Computed values

We ran hybrid DFT (HSE06) on InIr3 (Pm-3m) (remark: without LO-TO splitting) and found that its maximum zone-center phonon frequency (no LO-TO splitting) is 206 cm^-1.

When TiPbSc2O6 (R3) (+3.6% biaxial strain in the (0001) plane, other dimensions held) is calculated with DFT (PBEsol) (remark: without LO-TO splitting), the maximum zone-center phonon frequency (no LO-TO splitting) is 611 cm^-1.

We ran SevenNet-l3i5 (machine-learned potential) on Au3Pt (C2/m) (-2.4% biaxial strain in the (001) plane) (remark: without LO-TO splitting) and found that its maximum zone-center phonon frequency (no LO-TO splitting) is 143 cm^-1.

We ran r2SCAN+D3(BJ) on Ga2AlTe3 (C2/m) (+2.4% uniaxial strain along [010], other dimensions held) (remark: without LO-TO splitting) and found that its maximum zone-center phonon frequency (no LO-TO splitting) is 374 cm^-1.

When ordered In0.2Ga0.8P (R3m) is calculated with DFT (PBEsol) (remark: without LO-TO splitting), the maximum zone-center phonon frequency (no LO-TO splitting) is 382 cm^-1.

When RuTi2Ta (P4/mmm) is calculated with PET-OMat-S (machine-learned potential) (remark: without LO-TO splitting), the maximum zone-center phonon frequency (no LO-TO splitting) is 301 cm^-1.

When D022 tantalum trialuminide (+1% biaxial strain in the (001) plane) is calculated with DFT (PBEsol) (remark: without LO-TO splitting), the maximum zone-center phonon frequency (no LO-TO splitting) is 346 cm^-1.

We ran rev-vdW-DF2 on yttrium hexaboride (Pm-3m) (remark: without LO-TO splitting) and found that its maximum zone-center phonon frequency (no LO-TO splitting) is 1343 cm^-1.

When ordered Zn0.5Hg0.5Se0.5Te0.5 (P3m1) is calculated with PET-OMAD-S (machine-learned potential) (remark: without LO-TO splitting), the maximum zone-center phonon frequency (no LO-TO splitting) is 212 cm^-1.

We ran DFT (r2SCAN) on AlGa2AsSb2 (P3m1) (remark: without LO-TO splitting) and found that its maximum zone-center phonon frequency (no LO-TO splitting) is 332 cm^-1.

We ran hybrid DFT (HSE06) on B4N2PAs (P3m1) (+0.75% shear strain between [11-20] and [0001]) (remark: without LO-TO splitting) and found that its maximum zone-center phonon frequency (no LO-TO splitting) is 1064 cm^-1.

When CuAu-type copper indium sulfide (+3% biaxial strain in the (100) plane) is calculated with MACE-MPA-0 (machine-learned potential) (remark: without LO-TO splitting), the maximum zone-center phonon frequency (no LO-TO splitting) is 272 cm^-1. Experimentally, unstrained CuInS2 (I-42d) has a highest zone-centre phonon of 328 cm⁻¹ (infrared spectroscopy).